First-principles data

HSE06 gives RaMoF6 [R-3m] (-2% biaxial strain in the (11-20) plane) a calculated VBM–CBM gap of 2.2 eV.
LDA predicts that ReVNb2S8 [Imm2] has a calculated VBM–CBM gap of 0.0 eV.
r2SCAN predicts that Ti$_{6}$Co$_{4}$Si$_{3}$Ge$_{3}$ [Amm2] has a calculated VBM–CBM gap of 0.0 eV.
GW (G0W0 from HSE06) gives hexagonal strontium nickelate a calculated VBM–CBM gap of 3.8 eV.
HSE06 gives Zn$_{5}$SeTe$_{4}$ [I$\bar{4}$m2] a calculated VBM–CBM gap of 2.0 eV.
LDA (VWN) predicts that VRu3 [Pm-3m] has a calculated VBM–CBM gap of 0.0 eV.
Measurements on Sr2PbO4 (Pbam) find an optical gap of 1.75 eV (roughly, at room temperature, by diffuse reflectance, on a powder). HSE06 gives strontium orthoplumbate [I4/mmm] a calculated VBM–CBM gap of 2.6 eV.
BEEF-vdW gives NaZnP [P$\bar{6}$m2] a calculated VBM–CBM gap of 0.7 eV.